Computed values

Within MACE-MPA-0+D3(BJ) (machine-learned potential), As2MgO8Si (Amm2, no. 38) is found to have a shear modulus (Hill average) of 38.36 GPa, a Young's modulus (Hill average) of 97.38 GPa, a Poisson's ratio (Hill average) of 0.269, a longitudinal speed of sound in a polycrystal of 5.533 km/s, a transverse speed of sound in a polycrystal of 3.109 km/s and an elastic Debye temperature of 456.1 K. pyrite platinum diphosphide was studied in r2SCAN, where its shear modulus (Hill average) equals 132.0 GPa, its Young's modulus (Hill average) equals 322.4 GPa, its elastic constant C11 equals 438.4 GPa, its elastic constant C12 equals 70.37 GPa and its elastic constant C44 equals 105.4 GPa. Within PBEsol, Cu2InO4Sc (P-3m1, no. 164) is found to have a shear modulus (Hill average) of 41.57 GPa, a Young's modulus (Hill average) of 113.6 GPa, an elastic constant C11 of 195.9 GPa, an elastic constant C12 of 74.98 GPa and an elastic constant C13 of 109.3 GPa. Within MACE-MPA-0 (machine-learned potential), ScYN2 (P4/mmm) is found to have a shear modulus (Hill average) of 142.6 GPa, a Young's modulus (Hill average) of 339.8 GPa, an elastic constant C11 of 374.9 GPa, an elastic constant C12 of 79.06 GPa, an elastic constant C13 of 94.11 GPa and an elastic constant C33 of 368.5 GPa. Pt (Fm-3m) was studied in MEAM (force field), where its shear modulus (Hill average) equals 66.23 GPa, its Young's modulus (Hill average) equals 184.6 GPa, its elastic constant C11 equals 358.6 GPa, its elastic constant C12 equals 254.6 GPa and its elastic constant C44 equals 77.83 GPa. When it is measured, the shear modulus is 60.8 GPa (293 K), the Young's modulus is 170 GPa (fcc, 293 K), the C11 is 347 GPa (fcc), the C12 is 250.7 GPa (fcc, 298 K) and the C44 is 76.5 GPa (fcc). cubic stannic oxide (Pa-3, no. 205) was studied in PET-OMat-S (machine-learned potential), where its shear modulus (Hill average) equals 97.66 GPa, its Young's modulus (Hill average) equals 249.7 GPa, its elastic constant C11 equals 311.1 GPa, its elastic constant C12 equals 126.3 GPa, its elastic constant C44 equals 101.3 GPa and its Poisson's ratio (Hill average) equals 0.279. In the lab, SnO2 (P42/mnm) shows a Young's modulus of 233 GPa and a Poisson's ratio of 0.29 (single crystal, Voigt-Reuss-Hill average of ultrasonic elastic constants). In the lab, SnO2 (rutile, P42/mnm) shows a shear modulus of 101.67 GPa (298 K, Hill average from single-crystal constants, ultrasonic pulse). titanium orthosilicate (R-3m, no. 166) was studied in rigid-ion Morse (force field), where its shear modulus (Hill average) equals 35.07 GPa, its Young's modulus (Hill average) equals 94.85 GPa, its elastic constant C11 equals 160.2 GPa, its elastic constant C12 equals 75.13 GPa, its elastic constant C13 equals 74.77 GPa and its elastic constant C33 equals 198.9 GPa. copper indium telluride (I-42d, no. 122) was studied in PBEsol, where its shear modulus (Hill average) equals 20.70 GPa, its Young's modulus (Hill average) equals 54.64 GPa, its elastic constant C11 equals 68.05 GPa, its elastic constant C12 equals 42.74 GPa, its elastic constant C13 equals 41.40 GPa and its elastic constant C33 equals 67.10 GPa. In the lab, it shows a Young's modulus of 64 GPa (chalcopyrite, ultrasound). Within PBEsol, As3RbZn4 (P4/mmm, no. 123) is found to have a shear modulus (Hill average) of 19.79 GPa, a Young's modulus (Hill average) of 50.51 GPa, an elastic constant C11 of 92.17 GPa, an elastic constant C12 of 17.46 GPa, an elastic constant C13 of 19.85 GPa and an elastic constant C33 of 51.39 GPa. Pt2SiTi (Pmc2_1, no. 26) was studied in PET-OMAD-S (machine-learned potential), where its shear modulus (Hill average) equals 62.52 GPa and its Young's modulus (Hill average) equals 168.6 GPa. LiPt7 (Fm-3m, no. 225) was studied in GFN1-xTB (tight binding), where its shear modulus (Hill average) equals 27.73 GPa, its Young's modulus (Hill average) equals 79.06 GPa, its elastic constant C11 equals 219.3 GPa, its elastic constant C12 equals 156.0 GPa, its elastic constant C44 equals 25.39 GPa and its Poisson's ratio (Hill average) equals 0.426. Al4C5HfZr (R3m, no. 160) was studied in PET-MAD-S 1.6 (machine-learned potential), where its shear modulus (Hill average) equals 139.8 GPa, its Young's modulus (Hill average) equals 332.0 GPa, its elastic constant C11 equals 375.8 GPa, its elastic constant C12 equals 107.1 GPa, its elastic constant C13 equals 64.93 GPa and its elastic constant C33 equals 369.7 GPa.